{"formula": "In₆Al₃GaP₁₀", "sg": "Pm", "case": "(100)-plane biaxial strain: -3%", "xc": "r2SCANh", "computed electronic band gap [eV]": 1.82}
{"formula": "InGa₃AsP₃", "sg": "Amm2", "xc": "r²SCAN", "transverse acoustic velocity v_T in polycrystalline form [km s⁻¹]": 3.192, "Debye temperature from elastic constants [K]": 375.4}
{"formula": "SnInO₄", "sg": "I4̄m2", "case": "(110) in-plane biaxial strain of -3.6%, no out-of-plane cell relaxation", "xc": "PBEsol", "computed electronic band gap [eV]": 0.00}
{"formula": "NbGeO₄", "sg": "Cmmm", "xc": "PET-OMat-S (machine-learned potential)", "V/N [Å³/atom]": 11.0}
{"formula": "gamma-MnO2", "sg": "C2/m", "xc": "PBEsol", "remark": "not the ground state", "V/N [Å³/atom]": 9.6, "observed": "volume = 9.73 Å³/atom (diffraction)"}
{"formula": "Mn14CrCo", "sg": "P4/mmm", "xc": "r²SCAN", "V/N [Å³/atom]": 10.5}
{"formula": "HfAu₄Ag", "sg": "C2/m", "xc": "PBEsol", "heat of formation [eV/atom]": -0.31}
{"formula": "CuAu-ordered InGaSb₂", "sg": "P4̄m2", "xc": "SevenNet-l3i5 (machine-learned potential)", "bulk modulus K [GPa]": 32}
{"formula": "BaMg₂Si₂O₇", "sg": "C2/c", "case": "(001)-plane biaxial strain: +4.5%", "xc": "HSE06", "remark": "doubtful", "V/N [Å³/atom]": 14.1, "observed": "unstrained BaMg2Si2O7 (C2/c): volume = 13.19 Å³/atom (diffraction)"}
{"formula": "HfMo₃Se₂Te₆", "sg": "P3m1", "xc": "rev-vdW-DF2", "mean density of states in a window of roughly ±0.4 eV centred on E_F [states/eV per atom]": 0.283}
{"formula": "Ta₅Nb₂", "sg": "I4/mmm", "case": "(001)-plane biaxial strain: -3%", "xc": "r²SCAN", "strain along the (001) plane normal [%]": 3.715}
{"formula": "CdZn5Se4Te2", "sg": "P31m", "case": "+0.8% biaxial strain in the (0001) plane", "xc": "PBEsol", "V/N [Å³/atom]": 25.4}
{"formula": "BaAlInPo₄", "sg": "I222", "xc": "r²SCAN", "lowest photon energy hν with α ≥ 10 μm⁻¹ [eV]": 1.982, "power reflection coefficient at 589 nm [%]": 39.80, "RI at 589 nm": 4.173, "extinction coefficient at 589 nm": 0.985, "RI at 193 nm": 1.249, "extinction coefficient at 193 nm": 2.014}
{"formula": "Ni₂Fe₂Co₂Pd", "sg": "Cm", "case": "R3m-ordered, unlike-pair fraction 25%", "xc": "r²SCAN", "mean density of states in a window of roughly ±0.4 eV centred on E_F [states/eV per atom]": 0.965, "degree of spin polarisation around E_F [%]": -70.57, "maximum site-projected spin moment [Bohr magnetons]": 2.874}
{"formula": "C4H4As8", "sg": "P21/c", "case": "at 8 GPa", "xc": "PBEsol", "remark": "doubtful: it relaxed to a cell whose proportions differ from the given one's by over 8%", "V/N [Å³/atom]": 13.5}
{"formula": "Mg3YTe4", "sg": "Cmmm", "xc": "LDA", "remark": "doubtful: it includes the strain energy of another functional's geometry", "heat of formation [eV/atom]": -0.95}